DFT results

Si4C3Sn in Pm, monoclinic by GGA-PBEsol => density 4.127 g/cm³, average nearest-neighbor distance 1.869 Å, a 6.089 Å, lattice constant b 2.806 Å, unit-cell parameter c 6.325 Å, interaxial angle β in the conventional cell 96.00 degrees
Sc3Hf2ZrFeTe2 in Amm2, orthorhombic by GGA-PBE => density 7.771 g/cm³, average nearest-neighbor distance 2.809 Å, a 3.627 Å, lattice constant b 13.34 Å, unit-cell parameter c 7.900 Å, average bond length from Zr to its 2 closest atoms 2.990 Å
Mg3Sc in P6_3/mmc, hexagonal by DFT-LDA => density 2.271 g/cm³, average nearest-neighbor distance 3.085 Å, a 6.316 Å, unit-cell parameter c 4.989 Å, average bond length from Sc to its 12 closest atoms 3.122 Å, average bond length from Mg to its 12 closest atoms 3.125 Å
rhombohedral indium oxide by GGA-PBE => density 6.963 g/cm³, average nearest-neighbor distance 2.156 Å, a 5.575 Å, unit-cell parameter c 14.76 Å, average bond length from In to its 6 closest atoms 2.222 Å [lab value: density = 7.31 g/cm³ (rhombohedral, calculated from the unit cell), a = 5.483, c = 14.493 Å (powder XRD)]
Cs4Ba5Na3 in Amm2, orthorhombic by DFT-LDA => density 2.960 g/cm³, average nearest-neighbor distance 4.076 Å, a 13.04 Å, lattice constant b 8.131 Å, unit-cell parameter c 13.63 Å, average bond length from Ba to its 6 closest atoms 4.052 Å
La2HfTiO7 in Imma, orthorhombic by GGA-PBEsol => density 7.013 g/cm³, average nearest-neighbor distance 2.081 Å, a 7.439 Å, lattice constant b 7.450 Å, unit-cell parameter c 10.53 Å, average bond length from Hf to its 6 closest atoms 2.075 Å
HfZrGe2O8 in C222, orthorhombic by GGA-PBE => density 5.894 g/cm³, average nearest-neighbor distance 1.951 Å, a 5.455 Å, lattice constant b 10.28 Å, unit-cell parameter c 5.455 Å, average bond length from Ge to its 6 closest atoms 1.949 Å
wolframite-type ScNbO4 in P2/c by GGA-PBE => density 4.698 g/cm³, average nearest-neighbor distance 1.952 Å, a 4.841 Å, lattice constant b 5.752 Å, unit-cell parameter c 5.125 Å, interaxial angle β in the conventional cell 91.00 degrees
YBiAlGaO6 in R3 by GGA-PBEsol => density 7.410 g/cm³, average nearest-neighbor distance 1.994 Å, a 5.381 Å, unit-cell parameter c 13.15 Å, average bond length from Bi to its 6 closest atoms 2.392 Å, average bond length from Y to its 6 closest atoms 2.334 Å
ScInO3 in Pna2_1, orthorhombic by r²SCAN => density 5.797 g/cm³, average nearest-neighbor distance 2.094 Å, a 5.555 Å, lattice constant b 5.432 Å, unit-cell parameter c 7.890 Å, average bond length from In to its 6 closest atoms 2.209 Å
Mg2SiGeN4 in Pc, monoclinic by DFT-LDA => density 3.889 g/cm³, average nearest-neighbor distance 1.832 Å, a 5.049 Å, lattice constant b 5.352 Å, unit-cell parameter c 8.212 Å, interaxial angle β in the conventional cell 127.8 degrees
La2AlGaO6 in R-3, rhombohedral by GGA-PBE => density 6.689 g/cm³, average nearest-neighbor distance 2.038 Å, a 5.508 Å, unit-cell parameter c 13.33 Å, average bond length from Al to its 6 closest atoms 1.926 Å, average bond length from Ga to its 6 closest atoms 2.003 Å
K4AgAuBi2 in C2/m, monoclinic by GGA-PBE => density 4.979 g/cm³, average nearest-neighbor distance 3.221 Å, a 8.255 Å, lattice constant b 10.79 Å, unit-cell parameter c 6.581 Å, interaxial angle β in the conventional cell 90.56 degrees
Ir4NiPd3Ge3Si5 in Pm by GGA-PBEsol => density 10.78 g/cm³, average nearest-neighbor distance 2.410 Å, a 6.074 Å, lattice constant b 3.490 Å, unit-cell parameter c 10.94 Å, interaxial angle β in the conventional cell 90.16 degrees
Sn3Ge5 in P-43m, cubic by GGA-PBE => density 5.246 g/cm³, average nearest-neighbor distance 2.597 Å, a 6.106 Å, average bond length from Ge to its 4 closest atoms 2.626 Å, average bond length from Sn to its 4 closest atoms 2.677 Å
In4Ga4P2Sb3As3 in C2 by GGA-PBE => density 5.133 g/cm³, average nearest-neighbor distance 2.570 Å, a 8.563 Å, lattice constant b 24.41 Å, unit-cell parameter c 6.068 Å, interaxial angle β in the conventional cell 134.8 degrees